1. Sc<sub>3</sub>RuAl<sub>3</sub>Sn<sub>2</sub> intermetallic [P-62m, No. 189]: PBEsol (remark: doubtful) intrinsic resistivity at 300 K 60.1 μΩ-cm
2. MgTaNi<sub>2</sub> intermetallic [P4/mmm, No. 123], same cell size and shape as MgTaRh<sub>2</sub>: r²SCAN DOS within ~0.2 eV of E<sub>F</sub> 0.485 states/eV per atom, mean carrier speed at the Fermi energy 4.397 10⁵ m/s
3. ZrAuIn intermetallic [P6<sub>3</sub>mc, No. 186]: rSCAN (remark: doubtful: it includes the strain energy of another functional's geometry) heat of formation -0.53 eV per atom
4. Rb<sub>2</sub>SeBr<sub>4</sub>I<sub>2</sub> [C2/m, No. 12]: LDA average electronic part of the relative permittivity 5.192, long-wavelength index of refraction (isotropic average) 2.279
5. V<sub>3</sub>Ni<sub>2</sub> intermetallic [I4/mmm, No. 139], uniaxial [001] strain of -1%: MEAM (force field) (remark: without LO-TO splitting) highest-frequency Γ mode without LO–TO splitting 402 1/cm
6. InGaPAs [Pmm2], -1.2% uniaxial strain along [001]: r²SCAN average volume per atom 24.1 Å^3/atom
7. Cu2ZnSnS4 [I-4], +2.4% biaxial strain in the (001) plane: r²SCAN theoretical E<sub>gap</sub> 0.37 eV
8. Ti<sub>3</sub>WRu<sub>4</sub> intermetallic [Pmmm, No. 47]: PBEsol heat of formation -0.48 eV per atom
9. In4HgSeTe2 [P2/m]: PET-MAD-S 1.6 (machine-learned potential) (remark: without LO-TO splitting) highest-frequency Γ mode without LO–TO splitting 118 1/cm
10. Cs<sub>2</sub>CaH<sub>4</sub> (cesium calcium hydride) [I4/mmm, No. 139]: r²SCAN average volume per atom 23.4 Å^3/atom
11. 2H-SnS<sub>2</sub> [P-3m1, No. 164], -4.5% equibiaxial strain in (0001): rev-vdW-DF2 lowest optical phonon frequency at Γ (imaginary shown as negative) 201.7 1/cm, average κ<sub>L</sub> at 300 K 14.24 W/m·K, κ<sub>lat</sub> ⊥ c at 300 K 20.42 W/m·K, orientation-averaged phonon thermal conductivity at 300 K for isotopically pure material 14.78 W/m·K; vs measured: SnS2 (P-3m1): thermal conductivity 3.45 W/(m K) (nanostructure, 16 nm, in the basal plane, 295 K, microfabricated thermoelectric measurement platform)
12. ordered Ga<sub>0.5</sub>Al<sub>0.5</sub>BN<sub>2</sub> [Pm, No. 6]: mTASK theoretical min. direct gap 5.247 eV
13. Ti<sub>4</sub>TaPd<sub>3</sub> intermetallic [P4/mmm, No. 123]: r2SCAN-L theoretical E<sub>gap</sub> 0.00 eV
14. WNb<sub>6</sub>Pd intermetallic [I4/mmm, No. 139]: PET-MAD-S 1.6 (machine-learned potential) (remark: without LO-TO splitting) highest-frequency Γ mode without LO–TO splitting 213 1/cm
15. MgWN<sub>2</sub> (magnesium tungsten nitride) [P6<sub>3</sub>mc, No. 186]: HSE06 theoretical E<sub>gap</sub> 0.71 eV
16. ordered Ba<sub>0.2</sub>Sr<sub>0.4</sub>Ca<sub>0.4</sub>O [C2/m, No. 12]: MACE-MPA-0+D3(BJ) (machine-learned potential) heat of formation -2.98 eV per atom
17. BiTeF [P6<sub>3</sub>mc, No. 186]: r2SCAN+D3(BJ) heat of formation -1.20 eV per atom
18. CsSbTe<sub>2</sub> [R-3m, No. 166]: r²SCAN (remark: doubtful) directional harmonic mean hole mass ⟨1/m<sub>h</sub>*⟩⁻¹ 0.521 m_e
19. MgHfZn [I4mm]: r²SCAN DOS within ~0.2 eV of E<sub>F</sub> 0.561 states/eV per atom, mean carrier speed at the Fermi energy 4.804 10⁵ m/s, orientationally averaged unscreened plasma frequency 4.433 eV, intraband plasma energy for polarisation parallel to the basal plane 5.061 eV, c-axis Drude plasma frequency 2.779 eV, bulk resistivity × MFP, directional mean 13.51 10⁻¹⁶ Ω m²
20. Hf<sub>3</sub>GeSn<sub>2</sub> [P3m1, No. 156]: r²SCAN DOS within ~0.2 eV of E<sub>F</sub> 0.537 states/eV per atom
21. Ba2IrNiO6 [Fm-3m]: PET-OMat-S (machine-learned potential) average volume per atom 13.6 Å^3/atom
22. ordered Hf<sub>0.5</sub>Zr<sub>1.5</sub>Cu [P4mm, No. 99]: r²SCAN lowest optical phonon frequency at Γ (imaginary shown as negative) 68.15 1/cm
23. ZrSe<sub>3</sub> (zirconium selenide) [P2<sub>1</sub>/m, No. 11], -3% equibiaxial strain in (001): GFN1-xTB (tight binding) average volume per atom 21.0 Å^3/atom; vs measured: unstrained ZrSe3 (P21/m): volume 23.89 Å³/atom (diffraction)
24. Mn<sub>2</sub>MgSe<sub>2</sub>Te [Imm2, No. 44], same cell size and shape as MgZn<sub>2</sub>Se<sub>2</sub>Te: HSE06 lowest optical phonon frequency at Γ (imaginary shown as negative) 44.64 1/cm